Calculated properties

BaCaPb2O6 (P4/mmm) by DFT-PBEsol -> density 7.482 g/cm^3, mean NN distance 2.292 Å, lattice parameter along the a axis 6.003 Å, cell length c 4.236 Å, average Pb-site bond length (6 nearest neighbors) 2.122 Å
CoGa3 (P42/mnm) by DFT-PBEsol -> density 7.282 g/cm^3, mean NN distance 2.350 Å, lattice parameter along the a axis 6.193 Å, cell length c 6.377 Å, average Co-site bond length (8 nearest neighbors) 2.402 Å [experimental value: a = 6.23, c = 6.431 Å (tetragonal)]
Hf2SnSe6 (Immm) by DFT-PBE -> density 7.130 g/cm^3, mean NN distance 2.795 Å, lattice parameter along the a axis 4.869 Å, unit cell dimension b 6.812 Å, cell length c 13.33 Å, average Sn-site bond length (8 nearest neighbors) 3.036 Å
zinc blende HgTe by DFT-PBE -> density 7.423 g/cm^3, mean NN distance 2.878 Å, lattice parameter along the a axis 6.647 Å, average Hg-site bond length (4 nearest neighbors) 2.878 Å [experimental value: density 8.079 g/cm³ (single crystal, 290 K), a = 6.463 Å (zincblende, 300 K)]
Ga3P2Sb (P2/m) by DFT-r2SCAN -> density 5.684 g/cm^3, mean NN distance 2.596 Å, lattice parameter along the a axis 6.499 Å, unit cell dimension b 3.742 Å, cell length c 9.440 Å, lattice parameter β (conventional cell) 90.01 °
NiAl2 (Fm-3m) by DFT-PBEsol -> density 4.188 g/cm^3, mean NN distance 2.439 Å, lattice parameter along the a axis 5.632 Å, average Ni-site bond length (8 nearest neighbors) 2.439 Å
CsCl-type NiSi by DFT-PBE -> density 6.307 g/cm^3, mean NN distance 2.457 Å, lattice parameter along the a axis 2.838 Å, closest interatomic contact involving nickel 2.457 Å [experimental value: NiSi (Pnma): density 5.93 g/cm³]
Ce2TiAlO6 (P4/mmm) by DFT-PBEsol -> density 6.717 g/cm^3, mean NN distance 2.044 Å, lattice parameter along the a axis 5.396 Å, cell length c 3.830 Å, average Ce-site bond length (12 nearest neighbors) 2.702 Å
A15 V3Sn by DFT-r2SCAN -> density 7.482 g/cm^3, mean NN distance 2.543 Å, lattice parameter along the a axis 4.940 Å, average V-site bond length (14 nearest neighbors) 2.870 Å [experimental value: a = 4.984 Å (A15)]
ordered Ga0.5Al1.5O3 (R32), R32 order with 50% unlike pairs by DFT-PBE -> density 4.518 g/cm^3, mean NN distance 1.893 Å, lattice parameter along the a axis 4.870 Å, cell length c 26.49 Å
Al2GaAs3 (Imm2) by DFT-PBEsol -> density 4.219 g/cm^3, mean NN distance 2.456 Å, lattice parameter along the a axis 4.014 Å, unit cell dimension b 12.04 Å, cell length c 5.674 Å, average Al-site bond length (4 nearest neighbors) 2.459 Å
Mg3S2Se (R3) by DFT-r2SCAN -> density 2.521 g/cm^3, mean NN distance 2.466 Å, lattice parameter along the a axis 7.075 Å, cell length c 19.69 Å, average Mg-site bond length (4 nearest neighbors) 2.490 Å
CdAlS2Cl (P2/m) by DFT-r2SCAN -> density 3.464 g/cm^3, mean NN distance 2.444 Å, lattice parameter along the a axis 4.332 Å, unit cell dimension b 3.450 Å, cell length c 7.794 Å, lattice parameter β (conventional cell) 100.5 °
RbV2O5 (Pmmn) by DFT-PBEsol -> density 3.611 g/cm^3, mean NN distance 1.870 Å, lattice parameter along the a axis 3.659 Å, unit cell dimension b 11.07 Å, cell length c 6.073 Å, average Rb-site bond length (8 nearest neighbors) 2.948 Å
SrCuSb (F-43m) by DFT-PBE -> density 5.717 g/cm^3, mean NN distance 2.953 Å, lattice parameter along the a axis 6.819 Å, average Sr-site bond length (4 nearest neighbors) 2.953 Å
zinc-blende CdS (F-43m), +1.5% biaxial strain in the (110) plane by DFT-PBEsol -> density 4.765 g/cm^3, mean NN distance 2.536 Å, min. Cd–1NN distance 2.536 Å, maximum first-shell Cd–neighbour separation r_max 2.542 Å, strain component in the direction normal to (110) -1.498 % [experimental value: unstrained CdS (cubic, F-43m): density 4.83 g/cm³ (298 K)]
AlSe (C2/m) by r2SCAN+D3(BJ) -> density 3.358 g/cm^3, mean NN distance 2.449 Å, lattice parameter along the a axis 10.13 Å, unit cell dimension b 3.752 Å, cell length c 5.731 Å, lattice parameter β (conventional cell) 105.8 °
antifluorite Rb2S (Fm-3m), -1% biaxial strain in the (001) plane by DFT-PBE -> density 2.878 g/cm^3, mean NN distance 3.363 Å, min. Rb–1NN distance 3.363 Å, maximum first-shell Rb–neighbour separation r_max 3.363 Å, strain component in the direction normal to (001) 0.656 % [experimental value: unstrained Rb2S (cubic, Fm-3m): density 2.91 g/cm³ (298 K)]
NbW3Te8 (Pmm2) by r2SCAN+rVV10 -> density 8.816 g/cm^3, mean NN distance 2.734 Å, lattice parameter along the a axis 3.584 Å, unit cell dimension b 14.11 Å, cell length c 6.201 Å, average Te-site bond length (3 nearest neighbors) 2.746 Å
BiSeBr (Pnma) by r2SCAN+D3(BJ) -> density 6.795 g/cm^3, mean NN distance 2.839 Å, lattice parameter along the a axis 8.288 Å, unit cell dimension b 4.116 Å, cell length c 10.54 Å, average Se-site bond length (3 nearest neighbors) 2.802 Å [experimental value: density 6.94 g/cm³ (298 K, X-ray), a = 8.214, b = 4.108, c = 10.477 Å (powder XRD, on the paper's own axes)]
ordered Cd0.5Zn0.5S (Cm) by DFT-r2SCAN -> density 4.490 g/cm^3, mean NN distance 2.389 Å, lattice parameter along the a axis 14.67 Å, unit cell dimension b 3.963 Å, cell length c 6.937 Å, lattice parameter β (conventional cell) 117.5 °
TaSiGe2 (P-4m2) by DFT-r2SCAN -> density 6.305 g/cm^3, mean NN distance 2.449 Å, lattice parameter along the a axis 3.921 Å, cell length c 6.069 Å, average Ta-site bond length (4 nearest neighbors) 2.543 Å
TiWCu6 (Pmm2) by DFT-r2SCAN -> density 10.10 g/cm^3, mean NN distance 2.526 Å, lattice parameter along the a axis 4.233 Å, unit cell dimension b 5.530 Å, cell length c 4.307 Å, average W-site bond length (12 nearest neighbors) 2.612 Å
WGeSiO6 (P2) by DFT-PBE -> density 4.266 g/cm^3, mean NN distance 1.705 Å, lattice parameter along the a axis 4.688 Å, unit cell dimension b 6.453 Å, cell length c 5.339 Å, lattice parameter β (conventional cell) 113.5 °